Simulation summary

Compound; Space group; System; Theory; Remark; Result; measured
RbReCl6; R-3; -0.5% biaxial strain in the (10-10) plane; SevenNet-0 (machine-learned potential); -; lowest ω_opt(Γ) (< 0 if imaginary) 26.16 1/cm; -
Ba4Hf3O10; I4/mmm; -; DFT-HSE06; -; "length of lattice vector a 4.174 Å; cell length c 30.11 Å; calculated density 7.880 g/cm3; average nearest-neighbor distance 2.250 Å; minimum first-shell distance around O 2.072 Å; d_max from O to its first coordination shell 2.114 Å"; -
BaGa2Pd2Sn4Sr; #38; -; PET-OMat-S (machine-learned potential); without LO-TO splitting; highest-frequency Γ mode without LO–TO splitting 190 1/cm; -
K4Na2PSb; #187; -; DFT-PBEsol; -; electron effective mass m* 0.11 m_0; -
TaNb3 intermetallic; #129; at the lattice parameters of TaW3; r²SCAN+rVV10+SOC; -; density of states within about 0.2 eV of the Fermi energy 1.289 states/eV per atom; -
Au3AgZn4 intermetallic; #166; -; DFT (LDA); -; density of states within about 0.2 eV of the Fermi energy 0.242 states/eV per atom; -
NbFeNiIn intermetallic; #44; -; DFT-r2SCAN; -; volume per atom 14.8 Å^3/atom; -
BeMn2O3 (beryllium manganese oxide); #44; at the lattice parameters of BeZn2O3; r²SCAN+rVV10; -; magnetic moment 1.67 μB/atom; -
K2Li2SeTe; #99; -; HISS; -; electron effective mass m* 0.29 m_0; -
RbNaSe (rubidium sodium selenide); #129; -; DFT-PBEsol; -; ΔEf -1.08 eV per atom; -
VSi2 (vanadium silicide); #70; -; DFT (LDA); doubtful: it includes the strain energy of another functional's geometry; ΔEf -0.55 eV per atom; VSi2 (hexagonal, P6222): formation enthalpy -122.2 kJ/mol (298 K)
BaHf2As2 (barium hafnium arsenide); #139; -; PET-MAD-S 1.6 (machine-learned potential); without LO-TO splitting; highest-frequency Γ mode without LO–TO splitting 192 1/cm; -
Sr4Ag3AuBi4 intermetallic; #8; -; DFT-HSE06; -; calculated band-gap energy 0.00 eV; -
GeSi7W4; #25; -; DFT (LDA); -; volume per atom 13.4 Å^3/atom; -
AgInSnTe4; I-4; -; PET-OMat-S (machine-learned potential); -; volume per atom 36.1 Å^3/atom; -
SnGe (tin germanide); #53; -1% axial strain in the [010] direction; DFT-r2SCAN; -; volume per atom 28.5 Å^3/atom; -
Al3AsGaN3; #6; -0.8% axial strain in the [100] direction; DFT-r2SCAN; -; lowest ω_opt(Γ) (< 0 if imaginary) 92.26 1/cm; -
S2Se4Sn2Ta; #156; -; DFT-HSE06; doubtful: it includes the strain energy of another functional's geometry; ΔEf -0.51 eV per atom; -
MoCo4Rh2Ga intermetallic; #123; -; DFT-PBEsol; -; "elastic stiffness constant C33 388.8 GPa; elastic stiffness constant C44 187.3 GPa; maximum phonon frequency at Γ (simulation cell) 259.7 1/cm; formation energy referenced to the P4/mmm phases of MoRh6Ga and MoCo6Ga 29.30 meV/atom; Poisson's ratio (Voigt–Reuss–Hill average) 0.282; polycrystalline longitudinal sound velocity 6.418 km s⁻¹"; -
CuGaSe2; P-4m2; -; ωB97X; -; calculated band-gap energy 5.30 eV; CuGaSe2 (phase not stated): band gap 1.72 eV (single crystal, 77 K, lowest critical point, electroreflectance)
Zr2GaN (zirconium gallium nitride); #166; -; DFT-PBEsol; -; "density of states within about 0.2 eV of the Fermi energy 0.386 states/eV per atom; mean Fermi speed 4.510 10⁵ m/s; Voigt–Reuss–Hill shear modulus 83.70 GPa; aggregate Young's modulus Y (VRH) 212.6 GPa; elastic stiffness constant C11 284.2 GPa; elastic stiffness constant C12 75.39 GPa"; -
HfTiNbSn intermetallic; #99; -; DFT-r2SCAN; without LO-TO splitting; highest-frequency Γ mode without LO–TO splitting 252 1/cm; -
ZnSc2Au intermetallic; #225; -; r²SCAN+SOC; -; volume per atom 18.9 Å^3/atom; -
NbMo2Se2Te4; P3m1; -1.5% biaxial strain in the (0001) plane; r²SCAN+rVV10; -; "length of lattice vector a 3.460 Å; cell length c 21.36 Å; calculated density 7.145 g/cm3; average nearest-neighbor distance 2.672 Å; minimum first-shell distance around Se 2.600 Å; d_max from Se to its first coordination shell 2.601 Å"; -
B2NP; #160; -; PET-OMat-S (machine-learned potential); -; lowest ω_opt(Γ) (< 0 if imaginary) 190.7 1/cm; -
BrLa3O4; #123; -; DFT-r2SCAN; -; ΔEf -3.54 eV per atom; -
NaGaAs (sodium gallium arsenide); #12; -2% (001) biaxial strain; BEEF-vdW; doubtful: the pseudopotential, basis or grid may have caused an error; lowest ω_opt(Γ) (< 0 if imaginary) -44.44 1/cm; -
AuF2 (gold fluoride); #64; -2% axial strain in the [001] direction; HSE06+D3(BJ); -; lowest ω_opt(Γ) (< 0 if imaginary) -422.8 1/cm; -
AlB2-type B2Ti; -; -; DFT-PBEsol; -; "elastic stiffness constant C33 477.3 GPa; elastic stiffness constant C44 275.9 GPa; maximum phonon frequency at Γ (simulation cell) 904.0 1/cm; Poisson's ratio (Voigt–Reuss–Hill average) 0.119; polycrystalline longitudinal sound velocity 11.69 km s⁻¹; shear sound speed (polycrystalline) 7.691 km s⁻¹"; C33 440 GPa (hexagonal, single crystal, 298 K), C44 260 GPa (single crystal, dynamic resonance), Poisson's ratio 0.11 (ceramic, hot pressed), longitudinal speed of sound 10.9 km/s (ceramic, density 4.48 g/cm3), transverse speed of sound 7.53 km/s (polycrystal, 293 K, evaluation of measured elastic moduli)
AuAl intermetallic; #62; -; DFT-HSE06; -; density of states within about 0.2 eV of the Fermi energy 0.202 states/eV per atom; -
Sr4N2HBr; R-3m; -; DFT-PBEsol; -; incompressibility 47 GPa; -
SrSnF6 (strontium tin fluoride); #166; -; DFT-HSE06; -; calculated direct band gap 7.258 eV; -